DFT results

compound  space group  case  theory  remark  result  measured
ZrPtGe  Pnma  -  r²SCAN+rVV10  -  volume 17 Å³/atom  volume 16.91 Å³/atom (295 K, diffraction)
MnMo2O6  P42/mnm  -  r²SCAN+U  -  largest atomic moment 4.01 μB; magnetisation 0.79 T; size of the spin polarisation at Fermi level 100 %; lead of parallel spins over the best other order 16 meV per magnetic atom  -
TlAuCl2  Pa-3  -  r2SCAN  -  net magnetic moment 0.0 μB/atom  -
CoFe2S6  P21  -  r²SCAN+rVV10  -  largest atomic moment 0.99 μB; magnetisation 0.09 T; size of the spin polarisation at Fermi level 100 %; lead of parallel spins over the best other order 17 meV per magnetic atom  -
Cu3TeS3I  R3m  -  r²SCAN+rVV10  -  shear modulus 12 GPa; Young's modulus 33 GPa  -
TlCuS  P4/nmm  -  HSE06  -  theoretical least direct gap 1.39 eV  -
Ca2Si3  P3m1  -  r2SCAN  -  net magnetic moment 0.0 μB/atom  -
CaCoO2  Fd-3m  -  r2SCAN  -  net magnetic moment 0.8 μB/atom  -
Sr2La7Fe2N9  I4/mmm  -  r2SCAN  -  density 6.26 g/cm³; energy above competing phases 24 meV/atom; cohesive energy 5.40 eV/atom; states at Fermi level 0.15 per eV per atom  -
MoKrI3  P-6m2  -  r²SCAN+rVV10  -  density 4.91 g/cm³; energy above competing phases 10 meV/atom; cohesive energy 2.39 eV/atom  -
CsCdAs  P-6m2  -  r2SCAN  -  volume 35 Å³/atom  -
Ir2TiGa  Fm-3m  -  PBE  -  formation energy -0.7 eV/atom  -
LiAlSiS4  Pc  -  r2SCAN  -  net magnetic moment 0.0 μB/atom  -
AgAsO3  C2/m  -  r2SCAN  -  density 6.30 g/cm³; energy above competing phases 36 meV/atom; cohesive energy 3.80 eV/atom  -
K5GaTi2O8  P-1  no spin  r²SCAN+rVV10  -  volume 19 Å³/atom  -
MnGeO4  I41md  -  a study of an altermagnet's splitting in HSE06 (with PBEsol's k-mesh correction)  from a coarse k-mesh  mean altermagnetic splitting in HSE06 0.049 eV  -
Na2AgSn2  I41/a  -  r2SCAN  -  net magnetic moment 0.0 μB/atom  -
ScCoSi  P-62m  NSP calculation  r2SCAN  -  density 5.16 g/cm³; cohesive energy 5.08 eV/atom; states at Fermi level 0.765 per eV per atom  -
α-VIr  Cmmm  -  r2SCAN  -  density 14.86 g/cm³; cohesive energy 6.50 eV/atom; states at Fermi level 0.403 per eV per atom  -
CdZn2InTe4  R3m  -  r²SCAN+rVV10  -  volume 30 Å³/atom  -
K5AuSb2  R-3m  -  r2SCAN  -  formation energy -0.6 eV/atom  -
MgTe (magnesium telluride)  P42/mnm  -  HSE06  -  theoretical band gap 3.3 eV  MgTe (phase not stated): band gap 3.49 eV
KNaCu2O4  Pmmn  -  HSE06  -  theoretical least direct gap 3.12 eV  -
CaAlB3O7  Cmme  -  r2SCAN  -  formation energy -3.0 eV/atom  -